{"formula": "triiron tetraselenide", "sg": "P-42m", "xc": "r2SCAN meta-GGA", "maximum local magnetic moment [μB]": 3.31, "net magnetization [T]": 0.00, "energy advantage of parallel spin alignment over the best alternative arrangement [meV per magnetic atom]": -459, "experiment": "Fe3Se4 (monoclinic Cr3S4 type, C2/m): ordered moment = 2.89 μB (powder, for Fe, 4.2 K, neutron diffraction); Fe3Se4 (monoclinic, NiAs type with ordered vacancies, C2/m): saturation magnetisation = 0.101 T (single crystal, 90 K, torque)"}
{"formula": "LaMoF7", "sg": "Pmmn", "xc": "r²SCAN+rVV10", "maximum local magnetic moment [μB]": 0.96, "net magnetization [T]": 0.00, "energy advantage of parallel spin alignment over the best alternative arrangement [meV per magnetic atom]": -62.1}
{"formula": "MgFe2O3", "sg": "P-3m1", "xc": "HSE06 hybrid DFT", "maximum local magnetic moment [μB]": 3.48, "net magnetization [T]": 0.00, "energy advantage of parallel spin alignment over the best alternative arrangement [meV per magnetic atom]": -12}
{"formula": "TaMoO4", "sg": "I41md", "xc": "r2SCAN meta-GGA", "maximum local magnetic moment [μB]": 1.53, "net magnetization [T]": 0.00, "energy advantage of parallel spin alignment over the best alternative arrangement [meV per magnetic atom]": -46}